Calculated properties

We ran r2SCAN on NiPtRu2 (space group R3m) and found that its density of states within about 0.2 eV of the Fermi energy is 1.239 states/eV per atom and its average band velocity magnitude at E_F is 3.777 10⁵ m/s.

We ran LDA on a neutral Te vacancy (site 5 of 6) in Mo4SSeTe6 (space group Cm) (24-atom cell, from the pure elements) (remark: doubtful: it includes the strain energy of another functional's geometry) and found that its defect formation enthalpy ΔH_f is 2.90 eV.

We ran r2SCAN on GaNiPt4 (space group Cmmm) and found that its calculated energy gap is 0.00 eV.

When a sheet of NiI3 (space group R-3) (1 layer) is calculated with r²SCAN+D3(BJ), the electron work function is 5.95 eV.

When La3NiPt8 (space group R-3m) is calculated with r²SCAN+SOC, the density of states within about 0.4 eV of the Fermi energy is 0.640 states/eV per atom.

When the (0001) surface of PuCl3 (space group P63/m) (4.2 Å film) is calculated with r2SCAN (remark: doubtful), the electron work function is 5.53 eV.

When Ag3AuIn8 (space group Ibam) is calculated with SG4, the density of states within about 0.4 eV of the Fermi energy is 0.365 states/eV per atom.

When the (11-20) facet of Al2Co2Cu3 (space group R3m) (5.2 Å thick film) is calculated with r2SCAN, the electron work function is 4.22 eV.

We ran HSE06 on the (010) facet of Ca2O4Zr (space group Pbam) (14.7 Å thick film) and found that its ionization potential (IP) is 5.80 eV.

We ran PBEsol on AgAuCaGeS4 (space group C2) and found that its CBM effective mass is 0.30 mₑ.

We ran BLYP+D3(BJ) on the (010) facet of As2Ca (space group P21/m) (3.8 Å thick film) (remark: doubtful: it includes the strain energy of another functional's geometry) and found that its surface energy is 1.01 J/m².

We ran r²SCAN+rVV10 on yttrium nickel borocarbide (space group I4/mmm) and found that its calculated energy gap is 0.00 eV. In the lab, it shows a band gap of 0 eV (a metal, no gap).

We ran PBEsol on GePtU (space group Imm2) and found that its formation enthalpy is -0.56 eV/atom.

We ran HSE06 on S substituting for Te in Cu2CdGeSe3Te (space group Cm) (1 in 4) (remark: doubtful: it includes the strain energy of another functional's geometry) and found that its substitutional energy is -0.42 eV.

When B3PTa8 (space group P422) is calculated with PET-MAD-S 1.6 (machine-learned potential), the formation enthalpy is -0.65 eV/atom.

We ran rev-vdW-DF2 on an ultrathin sheet of PtS4Se2Sn2 (space group Cm) (2 ML) and found that its CBM effective mass is 1.05 mₑ.